DFT results

formula	symmetry	case	theory	remark	result	expt.
LaAgOSe	P4/nmm	neutral He interstitial, 32-atom cell	r2SCAN+D3(BJ)	-	calculated largest energy gap near the Fermi level 1.830 eV; calculated electronic gap between occupied and empty levels 1.830 eV	-
Mg2NaRbP2	P4mm, #99	neutral vacancy on the Rb sublattice (V_{Rb}), 24-atom cell	HSE06 hybrid DFT	-	calculated largest energy gap near the Fermi level 1.821 eV; calculated electronic gap between occupied and empty levels 0.000 eV; total magnetic moment per cell 1 μ_B; largest single-site spin moment (m_max) 0.071 μ_B	-
ordered InAs0.875Sb0.125	P-4m2, #115	-	HSE06 hybrid DFT	-	calculated largest energy gap near the Fermi level 0.247 eV; calculated electronic gap between occupied and empty levels 0.247 eV	-
Al2ZnO4 spinel	Fd-3m, #227	Te incorporated on the Zn sublattice (Te_{Zn}), 1 in 8	HSE06 hybrid DFT	-	calculated largest energy gap near the Fermi level 2.885 eV; calculated electronic gap between occupied and empty levels 2.885 eV	-
Cd7Se2Te5	R3m, #160	-	r2SCANh	-	calculated largest energy gap near the Fermi level 1.218 eV; calculated electronic gap between occupied and empty levels 1.218 eV	Cd7Se2Te5 (alloy, F-43m): band gap = 1.39 eV (film, 295 K, band-edge)
KIO3	R3, #146	N incorporated on the O sublattice (N_{O}) (site 2 of 4), 1 in 24	r2SCAN meta-GGA	-	calculated largest energy gap near the Fermi level 1.706 eV; calculated electronic gap between occupied and empty levels 1.306 eV	undoped KIO3 (P1): optical gap = 4.02 eV (single crystal, 298 K, optical absorption edge)
ordered FrCl0.25Br0.75	Pm-3m, #221	Se incorporated on the Br sublattice (Se_{Br}), 1 in 12	DD-r2SCANH	doubtful	calculated largest energy gap near the Fermi level 3.829 eV	-
ordered MgS0.25Te0.75	Pmm2, #25	Cl incorporated on the S sublattice (Cl_{S}), 1 in 4	TASK	-	calculated largest energy gap near the Fermi level 3.230 eV; calculated electronic gap between occupied and empty levels 0.000 eV	-
α-cristobalite GeO2	P41212	Cd substituting for Ge, 12.5% Cd	HSE06 hybrid DFT	-	calculated largest energy gap near the Fermi level 3.062 eV; calculated electronic gap between occupied and empty levels 1.070 eV; total magnetic moment per cell 2 μ_B; largest single-site spin moment (m_max) 0.481 μ_B	undoped GeO2 (rutile, P42/mnm): band gap = 4.6 eV (single crystal, spectroscopic ellipsometry)
KAgCl3	C2/c	neutral Ag vacancy, 30-atom cell	r2SCAN+D3(BJ)-ATM	-	calculated largest energy gap near the Fermi level 3.607 eV; calculated electronic gap between occupied and empty levels 0.000 eV	-
Cd4MgSe2Te3	Cm, #8	neutral vacancy on the Cd sublattice (V_{Cd}) (next to 3 Se and 1 Te), 30-atom cell	HSE06 hybrid DFT	doubtful: the moment doesn't fit the electron count, so bands are partly filled on this k-mesh	calculated largest energy gap near the Fermi level 1.405 eV; calculated electronic gap between occupied and empty levels 0.000 eV; total magnetic moment per cell 1 μ_B; largest single-site spin moment (m_max) 0.321 μ_B	-
KCsCl2F2	I4mm, #107	neutral vacancy on the Cl sublattice (V_{Cl}) (5-fold site), 30-atom cell	r2SCAN+D4	-	calculated largest energy gap near the Fermi level 1.645 eV; calculated electronic gap between occupied and empty levels 1.580 eV	-
Ti2HfSiO8	Cmm2, #35	neutral Hf on the Ti site (Hf_{Ti}) (site 1 of 2), 48-atom cell	HISS	-	calculated largest energy gap near the Fermi level 4.280 eV; calculated electronic gap between occupied and empty levels 4.280 eV	-
ZnCu2SiS2Se2	C2, #5	Cl incorporated on the S sublattice (Cl_{S}), 25% Cl	r2SCANh	-	calculated largest energy gap near the Fermi level 1.164 eV; calculated electronic gap between occupied and empty levels 1.164 eV; total magnetic moment per cell 1 μ_B; largest single-site spin moment (m_max) 0.267 μ_B	-
Hf3Sn2S2Se8	P-3m1	Ga substituting for Sn, 1 in 6	HSE06+D3(BJ)	doubtful: the run may have ended in a false, metastable or unconverged electronic or spin state	calculated largest energy gap near the Fermi level 0.617 eV; calculated electronic gap between occupied and empty levels 0.000 eV; total magnetic moment per cell 0.000 μ_B; largest single-site spin moment (m_max) 0.080 μ_B	-
1T-PtS2	P-3m1, #164	Re incorporated on the Pt sublattice (Re_{Pt}), 1 in 9	N12-SX	-	calculated largest energy gap near the Fermi level 1.245 eV; calculated electronic gap between occupied and empty levels 1.245 eV; total magnetic moment per cell 3 μ_B; largest single-site spin moment (m_max) 2.667 μ_B	undoped PtS2 (P-3m1): band gap = 0.95 eV (layer-type structure)
CdZnSSe	P-4m2	-	HSE06 hybrid DFT	-	calculated largest energy gap near the Fermi level 2.071 eV; calculated electronic gap between occupied and empty levels 2.071 eV	Cd0.5Zn0.5S0.5Se0.5 (wurtzite, P63mc): band gap = 2.45 eV (film, 300 K, optical transmission)
Hf4SSe3Te4	Pm, #6	-	HSE06+D3(BJ)	-	calculated largest energy gap near the Fermi level 0.214 eV; calculated electronic gap between occupied and empty levels 0.214 eV	-
ordered Cd0.8Zn0.2S	Cm, #8	Ga incorporated on the Cd sublattice (Ga_{Cd}) (site 4 of 4), 1 in 12	AM05	-	calculated largest energy gap near the Fermi level 0.965 eV; calculated electronic gap between occupied and empty levels 0.000 eV	-
Sn3HfO8	Cm, #8	neutral vacancy on the O sublattice (V_{O}) (site 8 of 8), 36-atom cell	r2SCAN meta-GGA	doubtful	calculated largest energy gap near the Fermi level 1.606 eV	-
2H-GaCuO2	-	neutral Ga on the Cu site (Ga_{Cu}), 32-atom cell	HSE06 hybrid DFT	-	calculated largest energy gap near the Fermi level 1.455 eV; calculated electronic gap between occupied and empty levels 1.455 eV	undoped GaCuO2 (phase not stated): optical gap = 3.6 eV (direct absorption edge, at F and L points)
ordered W0.5Mo0.5S2	-	neutral vacancy on the Mo sublattice (V_{Mo}) in a sheet, 24-atom cell	GFN1-xTB (tight binding)	-	calculated largest energy gap near the Fermi level 0.571 eV; calculated electronic gap between occupied and empty levels 0.520 eV	-
BiTeO4	Cc, #9	neutral vacancy on the O sublattice (V_{O}) (site 8 of 8), 24-atom cell	LAK	-	calculated largest energy gap near the Fermi level 2.301 eV; calculated electronic gap between occupied and empty levels 2.301 eV	-
Pt2Hf2S3Se5	P3m1, #156	neutral vacancy on the Pt sublattice (V_{Pt}) (next to 6 Se), 48-atom cell	r2SCAN0	-	calculated largest energy gap near the Fermi level 1.372 eV; calculated electronic gap between occupied and empty levels 1.372 eV	-
SnHgAg2S2Se2	C2, #5	-	HSEsol+SOC	-	calculated largest energy gap near the Fermi level 0.622 eV; calculated electronic gap between occupied and empty levels 0.622 eV	-
beta-MoMgO4	-	P incorporated on the Mg sublattice (P_{Mg}) (site 2 of 2), 1 in 4	HSE06 hybrid DFT	-	calculated largest energy gap near the Fermi level 2.171 eV; calculated electronic gap between occupied and empty levels 0.429 eV; total magnetic moment per cell 1 μ_B; largest single-site spin moment (m_max) 0.230 μ_B	undoped MoMgO4 (C2/m): band gap = 4.97 eV (single crystal, optical absorption edge)
Li3HTeO4	P21/m	Pb substituting for Li (site 1 of 2), 1 in 12	HSE06+D3(BJ)	-	calculated largest energy gap near the Fermi level 2.777 eV; calculated electronic gap between occupied and empty levels 0.000 eV	-
ZnTe	F-43m	Ge substituting for Te, 1 in 16	DFT (PBEsol)	-	calculated largest energy gap near the Fermi level 1.054 eV; calculated electronic gap between occupied and empty levels 0.000 eV	undoped ZnTe (cubic, F-43m): band gap = 2.26 eV (300 K)
AlB6N7	C2, #5	neutral vacancy on the Al sublattice (V_{Al}), 56-atom cell	HSE06 hybrid DFT	-	calculated largest energy gap near the Fermi level 2.946 eV; calculated electronic gap between occupied and empty levels 2.058 eV; total magnetic moment per cell 3 μ_B; largest single-site spin moment (m_max) 0.458 μ_B	-
AgNaCl6	P-1, #2	-	HSE06+D3(BJ)	-	calculated largest energy gap near the Fermi level 2.380 eV; calculated electronic gap between occupied and empty levels 1.997 eV	-
TaScBa2O6	P4/mmm, #123	-	r2SCAN meta-GGA	-	calculated largest energy gap near the Fermi level 1.462 eV; calculated electronic gap between occupied and empty levels 1.462 eV	TaScBa2O6 (Fm-3m): band gap = 4.66 eV (powder, diffuse reflectance)
LiIO3	P3, #143	neutral vacancy on the Li sublattice (V_{Li}), 30-atom cell	r2SCAN meta-GGA	-	calculated largest energy gap near the Fermi level 3.886 eV; calculated electronic gap between occupied and empty levels 0.000 eV	undoped LiIO3 (P63): band gap = 4.0 eV (room-temperature experimental gap)